TeO₂ (C2, no. 5), P = 3 GPa by r2SCAN (remark: without LO-TO splitting) → highest zone-center phonon 772 cm⁻¹; vs lab value: TeO2 (alpha-TeO2 tetragonal, P41212) at ambient pressure: highest zone-centre phonon = 784 cm⁻¹ (single crystal, polarized Raman)
ZnGaLa (C2/m, no. 12) by PBEsol (remark: without LO-TO splitting) → highest zone-center phonon 203 cm⁻¹
cubic TiS₂ (Fd-3m, no. 227), under biaxial strain of -2.25% in the (110) plane by PBEsol (remark: without LO-TO splitting) → highest zone-center phonon 391 cm⁻¹
BiVNbTi (I4/mmm, no. 139), ε_biax = +1% in the (100) plane, all other strains zero by PET-OMAD-S (machine-learned potential) (remark: without LO-TO splitting) → highest zone-center phonon 231 cm⁻¹